Computed values

## lithium nickel oxide Li5NiO4 in Aea2, orthorhombic
r2SCAN+U results
maximum magnetic moment on an individual atom: 1.90 Bohr magnetons
spontaneous magnetization: 0.00 T
lowest energy among non-FM spin configurations, referenced to FM: -6 meV per magnetic atom

## iron titanium sulfide FeTi3S6 in P-31c, trigonal
r2SCAN meta-GGA results
maximum magnetic moment on an individual atom: 3.38 Bohr magnetons
spontaneous magnetization: 0.00 T
modulus of the electron spin polarization P(E_F): 0.00 %
lowest energy among non-FM spin configurations, referenced to FM: -14 meV per magnetic atom
expt.: FeTi3S6 (phase not stated): saturation moment per atom = 0.21 μB (saturation moment, per intercalated metal atom)

## Sc2Mn3Ir in C2/m
r2SCAN meta-GGA results
remark: the magnetic order is undecided
maximum magnetic moment on an individual atom: 3.37 Bohr magnetons
spontaneous magnetization: 0.28 T
modulus of the electron spin polarization P(E_F): 0.00 %
lowest energy among non-FM spin configurations, referenced to FM: -215 meV per magnetic atom

## manganese chromium oxide Mn5CrO8 in C2/m, monoclinic
r2SCAN+U results
remark: the magnetic order is undecided
maximum magnetic moment on an individual atom: 4.00 Bohr magnetons
spontaneous magnetization: 0.00 T
lowest energy among non-FM spin configurations, referenced to FM: -31 meV per magnetic atom

## 2H-BaCoO3 in P63/mmc, hexagonal
r2SCAN meta-GGA results
remark: the magnetic order is undecided
maximum magnetic moment on an individual atom: 0.77 Bohr magnetons
spontaneous magnetization: 0.18 T
modulus of the electron spin polarization P(E_F): 100 %
lowest energy among non-FM spin configurations, referenced to FM: 2 meV per magnetic atom
expt.: ordered moment = 0.53 μB (for Co, by neutron diffraction, on a powder)

## MnPt4Cu3 in R-3m
r2SCAN meta-GGA results
maximum magnetic moment on an individual atom: 4.07 Bohr magnetons
spontaneous magnetization: 0.00 T
modulus of the electron spin polarization P(E_F): 0.00 %
lowest energy among non-FM spin configurations, referenced to FM: -44 meV per magnetic atom

## Mo3Co3C in Fd-3m
r2SCAN meta-GGA results
maximum magnetic moment on an individual atom: 1.91 Bohr magnetons
spontaneous magnetization: 0.80 T
modulus of the electron spin polarization P(E_F): 13 %
lowest energy among non-FM spin configurations, referenced to FM: 68 meV per magnetic atom

## MnPO4·H2O in C2/c
r2SCAN+U results
maximum magnetic moment on an individual atom: 3.34 Bohr magnetons
spontaneous magnetization: 0.00 T
lowest energy among non-FM spin configurations, referenced to FM: -7 meV per magnetic atom

## manganese iron silicide MnFeSi2 in P21, monoclinic
r2SCAN meta-GGA results
maximum magnetic moment on an individual atom: 1.99 Bohr magnetons
spontaneous magnetization: 0.81 T
modulus of the electron spin polarization P(E_F): 68 %

## manganese aluminum silicide Mn3Al4Si2 in C2, monoclinic
r2SCAN meta-GGA results
maximum magnetic moment on an individual atom: 2.67 Bohr magnetons
spontaneous magnetization: 0.07 T
modulus of the electron spin polarization P(E_F): 32 %

## Rb2Cu2Cl5 in Pnma
HSE06 hybrid DFT results
remark: the magnetic order is undecided
maximum magnetic moment on an individual atom: 0.67 Bohr magnetons
spontaneous magnetization: 0.04 T
lowest energy among non-FM spin configurations, referenced to FM: 0.0 meV per magnetic atom

## FeCr2O4 in I41/amd
r2SCAN+U results
maximum magnetic moment on an individual atom: 3.32 Bohr magnetons
spontaneous magnetization: 0.31 T
lowest energy among non-FM spin configurations, referenced to FM: -38 meV per magnetic atom
expt.: FeCr2O4 (phase not stated): saturation moment per atom = 0.12 μB (4.2 K, measured at 10 kOe)

## LiV3O6 in R3
r2SCAN meta-GGA results
maximum magnetic moment on an individual atom: 1.23 Bohr magnetons
spontaneous magnetization: 0.49 T
lowest energy among non-FM spin configurations, referenced to FM: 36 meV per magnetic atom

## intermetallic HfFe4Al8 in I4/mmm, tetragonal
r2SCAN meta-GGA results
maximum magnetic moment on an individual atom: 1.84 Bohr magnetons
spontaneous magnetization: 0.398 T
modulus of the electron spin polarization P(E_F): 16 %
lowest energy among non-FM spin configurations, referenced to FM: 9 meV per magnetic atom

## titanium vanadium oxide TiVO4 in C2221, orthorhombic
r2SCANh results
maximum magnetic moment on an individual atom: 0.76 Bohr magnetons
spontaneous magnetization: 0.17 T
lowest energy among non-FM spin configurations, referenced to FM: 12 meV per magnetic atom

## ordered Mn5Ge1.5Si1.5 in P-62m, hexagonal
r2SCAN meta-GGA results
maximum magnetic moment on an individual atom: 3.36 Bohr magnetons
spontaneous magnetization: 1.60 T
modulus of the electron spin polarization P(E_F): 14 %
lowest energy among non-FM spin configurations, referenced to FM: 47 meV per magnetic atom

## barium iridium oxide Ba2Ir3O8 in C2/m, monoclinic
r2SCAN meta-GGA results
maximum magnetic moment on an individual atom: 0.29 Bohr magnetons
spontaneous magnetization: 0.00 T

## intermetallic Fe7Ga in I4/mmm, tetragonal
r2SCAN meta-GGA results
maximum magnetic moment on an individual atom: 2.71 Bohr magnetons
spontaneous magnetization: 2.18 T
modulus of the electron spin polarization P(E_F): 35 %
lowest energy among non-FM spin configurations, referenced to FM: 82 meV per magnetic atom

## perovskite SmCrO3
r2SCAN+U results
remark: 4f moments left out
maximum magnetic moment on an individual atom: 2.38 Bohr magnetons
spontaneous magnetization: 0.00 T
lowest energy among non-FM spin configurations, referenced to FM: -37 meV per magnetic atom

## calcium cobalt ruthenium oxide Ca6Co3RuO12 in R32, rhombohedral
r2SCAN+U results
maximum magnetic moment on an individual atom: 2.58 Bohr magnetons
spontaneous magnetization: 0.00 T
lowest energy among non-FM spin configurations, referenced to FM: -8 meV per magnetic atom

## CrSb2 in Pnnm
r2SCAN meta-GGA results
maximum magnetic moment on an individual atom: 3.10 Bohr magnetons
spontaneous magnetization: 0.00 T
modulus of the electron spin polarization P(E_F): 0.00 %
lowest energy among non-FM spin configurations, referenced to FM: -71 meV per magnetic atom
expt.: ordered moment = 1.94 μB (marcasite, for Cr, neutron diffraction); CrSb2 (I4/mcm): saturation moment per atom = 0.4 μB (saturation moment)

## gadolinium aluminum oxide Gd3AlO6 in Cmc21, orthorhombic
r2SCAN meta-GGA results
remark: the magnetic order is undecided
maximum magnetic moment on an individual atom: 6.86 Bohr magnetons
spontaneous magnetization: 0.60 T
lowest energy among non-FM spin configurations, referenced to FM: -3 meV per magnetic atom

## cubic Laves phase HfCr2
r2SCAN meta-GGA results
maximum magnetic moment on an individual atom: 2.10 Bohr magnetons
spontaneous magnetization: 0.00 T
modulus of the electron spin polarization P(E_F): 0.00 %
lowest energy among non-FM spin configurations, referenced to FM: -16 meV per magnetic atom

## intermetallic Mn3Os5 in Cmmm, orthorhombic
r2SCAN meta-GGA results
maximum magnetic moment on an individual atom: 3.24 Bohr magnetons
spontaneous magnetization: 0.11 T
modulus of the electron spin polarization P(E_F): 12 %
lowest energy among non-FM spin configurations, referenced to FM: -150 meV per magnetic atom